GdSeF (P4/nmm): theory against experiment

Lattice constant a: expt.: 3.93 Å (PbFCl type) | calculated: PBEsol 3.885 Å
Lattice constant c: expt.: 7.08 Å (powder XRD) | calculated: PBEsol 7.054 Å